According to r2SCAN+U, orthorhombic Sr2CrF6 in Immm has a theoretical electronic band gap of 1.87 eV.
At the r2SCAN level, tetragonal YZnSi in I-4m2 shows a theoretical electronic band gap of 0.00 eV.
According to r2SCAN+U, trigonal Li2MnTeO6 in P-31c has a theoretical electronic band gap of 3.24 eV.
According to DD-r2SCANH with spin-orbit coupling, scheelite-type ThGeO4 has a theoretical electronic band gap of 7.19 eV.
At the HSE06 level, TlHgF3 in R3c shows a theoretical electronic band gap of 3.84 eV.
At the HSE06 level, Pb3Te2Se in Imm2 shows a theoretical electronic band gap of 0.95 eV.
At the DD-r2SCANH level, monoclinic MgBeSi2N4 in Pc shows a theoretical electronic band gap of 7.36 eV.
At the HSE06 level, trigonal PbCdSe2 in P3m1 shows a theoretical electronic band gap of 1.60 eV.
According to HSE06, trigonal Al2O3 in P-31c has a theoretical electronic band gap of 7.62 eV. In experiments on Al2O3 (corundum (alpha), R-3c), the optical gap is 8.8 eV (300 K, optical spectroscopy).
At the r2SCAN+U level, CoO in P42/mmc shows a theoretical electronic band gap of 0.58 eV.
According to r2SCANh, triclinic Li3B13N14 in P1 has a theoretical electronic band gap of 4.10 eV.
At the r2SCAN level, orthorhombic BaTiO3 in C2221 shows a theoretical electronic band gap of 2.56 eV. Measurements on BaTiO3 (P4mm) find a band gap of 3.05 eV (ceramic, 298 K).
According to PBE, YCuZnSi2 in I-4m2 has a theoretical electronic band gap of 0.00 eV.
According to r2SCAN+rVV10, monoclinic MnThO in P21/m (no spin) has a theoretical electronic band gap of 0.00 eV.
At the r2SCAN+rVV10 level, cubic Mg3NiO4 in Pm-3m shows a theoretical electronic band gap of 2.83 eV.
According to r2SCAN, monoclinic CeCdF6 in P21/m (no spin) has a theoretical electronic band gap of 2.64 eV.
According to r2SCAN, orthorhombic ThIrGe2Si in Imm2 has a theoretical electronic band gap of 0.00 eV.
At the HSE06 level, orthorhombic HgH2 in Cmc21 shows a theoretical electronic band gap of 3.43 eV.
According to r2SCAN, monoclinic KBiP2O7 in P21/c has a theoretical electronic band gap of 5.01 eV.
At the HSE06 level, trigonal IrTeI in P3m1 shows a theoretical electronic band gap of 1.48 eV.
According to GW (G0W0 from HSE06), tetragonal SrHI in P4/nmm (start: HSE06) has a theoretical electronic band gap of 5.64 eV.
According to r2SCANh, trigonal SrYb2O3 in P-3m1 has a theoretical electronic band gap of 0.12 eV.
At the HSE06 level, Cd4SbI5 in Cm shows a theoretical electronic band gap of 2.34 eV.
At the HSE06 level, ferroelectric LiNbO3 in R3c shows a theoretical electronic band gap of 5.12 eV. Experimentally, LiNbO3 (R3c) has a band gap of 4.0 eV (trigonal).
According to r2SCAN, orthorhombic Cs2PtAs2 in Cmcm has a theoretical electronic band gap of 0.00 eV.
At the r2SCAN level, orthorhombic SrCoN in Cmcm shows a theoretical electronic band gap of 0.00 eV.
According to r2SCAN+U+rVV10, tetragonal Ba2FeO3Br in P4/nmm has a theoretical electronic band gap of 2.84 eV.
According to r2SCAN, trigonal Nb2VO4 in P-3m1 has a theoretical electronic band gap of 0.15 eV.
At the HSE06 level, orthorhombic LuTeF in Pnma shows a theoretical electronic band gap of 2.53 eV.
According to HSE06, trigonal HgSbO3 in P-31m has a theoretical electronic band gap of 1.91 eV.
At the PBEsol level, Ca7Ru3 in P63mc shows a theoretical electronic band gap of 0.00 eV.
According to HSE06, KTlSn2S6 in P1 has a theoretical electronic band gap of 2.48 eV.